First-principles data

With r²SCAN, we obtain for BeGeN2 [I-42d, #122] a calculated bandgap energy of 3.79 eV. In experiments on BeGeN2 (Pmc21), the band gap is 4.9 eV (powder, diffuse reflectance).
Calculations on RhCo6 [C2/m, #12] ((001) plane strained biaxially by +1%) with PET-OMat-S (machine-learned potential) yield an elastic strain energy of 2.404 meV per atom and a ⟨σ∥⟩ (tension positive) of 3.383 GPa.
Calculations on rock-salt YSe [Fm-3m] (+1.6% uniaxial strain along [001]) with GGA-PBEsol yield a density of states within about 0.2 eV of the Fermi energy of 0.495 states/eV per atom, a mean magnitude of the group velocity on the Fermi surface of 8.347 10⁵ m/s, an elastic strain energy of 3.326 meV per atom and a uniaxial tensile stress (negative in compression) of 3.075 GPa.
Calculations on NbAu3Zn2 [P4/mmm, #123] with DFT-LDA yield a density of states within about 0.2 eV of the Fermi energy of 0.418 states/eV per atom.